DFT results

[HSE06] lithium gold sulfide LiAuS2 (C2/m), (010) facet, film thickness 12.4 Å (remark: doubtful: two programs disagree under PBEsol): slab thickness between the outermost nuclei = 11.15 angstrom
[HSE06] Hf-Zr-Cu compound HfZr2Cu (P4/mmm), (110) facet, film thickness 6.7 Å: DOS within ~0.2 eV of EF = 1.101 states/eV per atom
[TM] Mg3Cd5Te8 (Pm), neutral Mg vacancy (site 1 of 3), 32-atom cell, from the pure elements (remark: doubtful: it includes the strain energy of another functional's geometry): formation enthalpy = 3.7 eV
[r²SCAN] Sc-Rh-Cu compound Sc3Rh4Cu (R-3m): length of lattice vector a = 4.436 angstrom, c lattice constant = 21.73 angstrom
[r2SCAN+SOC] HfTa2AlC2 (P63/mmc), Ti substituting for Hf, 12.5% Ti: DOS within ~0.4 eV of EF = 0.265 states/eV per atom
[HSE06] ZrRb2BrCl5 (I4mm): mixing energy relative to Rb2ZrBr6 and Rb2ZrCl6 in the Fm-3m structure = 1.570 meV per atom
[r²SCAN] Rh-Co-Pt compound Rh6CoPt2 (C2/m): V/N = 14 Å³ per atom
[HSE06] magnesium orthovanadate (R-3m): V/N = 11 Å³ per atom
[HSE06] Pd-In-Ga compound Pd2InGa (P4/mmm), (110) facet, film thickness 8.7 Å: DOS within ~0.2 eV of EF = 0.310 states/eV per atom
[GGA-PBEsol] Ru-Co-Ni-Al compound RuCo2Ni3Al6 (Pmm2), Mn_Ni (next to 8 Al, 5 Ni and 1 Ru), substitution level 1/6: substitution energy = 1.1 eV
[GGA-PBEsol] Co-Pd compound Co5Pd3 (I4/mmm), Ni_Co (next to 8 Co and 4 Pd), dopant: Ni, 5%: DOS within ~0.4 eV of EF = 1.131 states/eV per atom, DOS spin polarization near EF = -70.70 %, maximum atom-resolved spin moment = 1.854 Bohr magnetons
[GGA-PBEsol] FePtNi (C2): ΔEf = -0.1 eV/atom
[LMBJ] gallium aluminum selenide Ga3AlSe4 (P63mc): calculated width of the largest electronic gap close to EF = 1.843 eV, calculated energy gap between occupied and unoccupied states = 1.843 eV
[HISS] Ta-Mo compound Ta3Mo, (001)-oriented film, ~11 Å thick ({332} of the parent cubic lattice), outermost Ta replaced by Nb: calculated energy gap = 0.0 eV
[r²SCAN] Sc-Ru-Ir-Al compound Sc3Ru2IrAl3 (P-62m), (10-10) facet, film thickness 17.6 Å: DOS within ~0.2 eV of EF = 0.543 states/eV per atom
[HSE06] Ga2PSb(110) surface (I-42d), film thickness 4.1 Å: calculated minimum direct band gap = 2.276 eV
[r²SCAN] Zr-Ti-Ag compound ZrTiAg, (100)-oriented film, approx. thickness 9 Å, Li instead of the outermost Ag: net magnetic moment μ = 0.3 μB per atom
[GGA-PBEsol] B8P2As2BiSb3 (Pm) (remark: doubtful): electron effective mass = 0.31 m₀
[GGA-PBEsol] Pd-Ga-Al compound Pd4GaAl3 (R3), V_Ga[0], 32-site supercell: DOS within ~0.4 eV of EF = 0.357 states/eV per atom
[GGA-PBEsol] AlNdSiGe (P3m1): density ρ = 5.452 g cm⁻³, average nearest-neighbour interatomic distance = 2.617 angstrom, length of lattice vector a = 4.163 angstrom, c lattice constant = 11.04 angstrom, average bond length from Si to its 3 closest atoms = 2.474 angstrom, average bond length from Ge to its 3 closest atoms = 2.485 angstrom
[MACE-MPA-0 (machine-learned potential)] Sc9ZrAl2 (P4/mmm), Cd substituting for Al, 1 in 4: substitution energy = 0.5 eV
[GGA-PBEsol] D019 Ti3In (P63/mmc), Si substituting for In, 1 in 6: substitution energy = -1.3 eV
[HSE06+D3(BJ)] 1T-HfSe2 (P-3m1), In substituting for Hf, 25% In: calculated width of the largest electronic gap close to EF = 0.479 eV, calculated energy gap between occupied and unoccupied states = 0.000 eV; vs experiment: undoped HfSe2 (P-3m1): band gap 1.31 eV (20 K, transmittance and thermoreflectance)
[PBEsol+D3] Mg2HgS3 (Fdd2), Cd substituting for Hg, 25% Cd: calculated width of the largest electronic gap close to EF = 1.956 eV, calculated energy gap between occupied and unoccupied states = 1.956 eV
[vdW-DF-cx] magnesium cadmium selenide MgCd4Se5 (Cm), (010) facet, film thickness 8.6 Å: calculated energy gap = 1.8 eV
[PBEsol+DMFT] titanium vanadium silicide Ti2V3Si4 (P21/c), (100) facet, film thickness 12.1 Å: largest paramagnetic-state d-shell local moment at long times = 0.299 Bohr magnetons, maximum short-time (τ = 0) d-shell moment = 1.877 Bohr magnetons, quasiparticle mass enhancement = 1.252
[HSE06] Mg-Ni-In compound MgNi2In4 (R-3m), (10-11) facet, film thickness 7.4 Å (remark: doubtful): DOS within ~0.2 eV of EF = 0.418 states/eV per atom
[r2SCAN+SOC] Ca-Pt-In-Ga compound Ca2Pt3InGa4 (P-4m2), V_Pt[0] (8-fold site), 30-atom cell, chemical potentials of the pure elements (remark: doubtful: it includes the strain energy of another functional's geometry): formation enthalpy = 1.7 eV
[TM] PbSn4S5 (I4), neutral Sn-on-S antisite (next to 1 Pb and 5 Sn), 30-atom cell, from the pure elements (remark: doubtful: it includes the strain energy of another functional's geometry): formation enthalpy = 1.6 eV
[GGA-PBEsol] Zr2C (R-3m): DOS within ~0.2 eV of EF = 0.507 states/eV per atom, ⟨vF⟩ = 3.961 10⁵ m/s
[MACE-MPA-0 (machine-learned potential)] silver tin antimonide AgSn2Sb3 (Cc), V_Sn[0] (site 1 of 2), 36-atom cell, chemical potentials of the pure elements (remark: doubtful: a label or description may not fit the structure that was computed): formation enthalpy = 0.5 eV
[r²SCAN] rock-salt InSe (Fm-3m), Sc substituting for In, 3.7% Sc: length of lattice vector a = 5.870 angstrom, average bond length at the dopant site (6 nearest neighbors) = 2.742 angstrom, change in average atomic volume = 0.358 %